| Crystal | Symmetry | Case | Method | Volume [A^3/atom] | measured |
|---|---|---|---|---|---|
| CuCNTe | No. 160 | - | PBE+D3 | 23.5 | - |
| InGa2AlSb4 | No. 160 | +3% biaxial strain in the (0001) plane | PET-MAD-S 1.6 (machine-learned potential) | 32.0 | - |
| low quartz (silicon(IV) oxide) | - | -1% biaxial strain in the (0001) plane | Vashishta (force field) | 12.4 | unstrained SiO2 (P3221): volume = 13.03 Å³/atom (diffraction) |
| Ba2SeS | P4/mmm | - | r2SCAN | 35.4 | - |
| MnFeNi2 | Pmm2 | -1.2% uniaxial strain along [100] | MACE-MPA-0 (machine-learned potential) | 11.5 | - |
| Ge2Ga2S5 | No. 164 | - | LDA | 18.2 | - |
| RhCu3 | Cmmm | +1.5% biaxial strain in the (001) plane | PBEsol | 12.2 | - |
| Ti2IrCo2Al | No. 38 | -0.75% biaxial strain in the (100) plane | PBEsol | 13.0 | - |
| LaAu | Cmcm | at 2 GPa | SevenNet-l3i5 (machine-learned potential) | 27.3 | - |
| ScTiN2 | No. 123 | - | PET-OMat-S (machine-learned potential) | 10.5 | - |
| NaY2FeO6 | No. 148 | +3% uniaxial strain along [0001] | PET-OMat-S (machine-learned potential) | 12.7 | - |
| Ta2Nb4AsP5 | No. 44 | +3% uniaxial strain along [001] | PET-MAD-S 1.6+D3(BJ) (machine-learned potential) | 16.1 | - |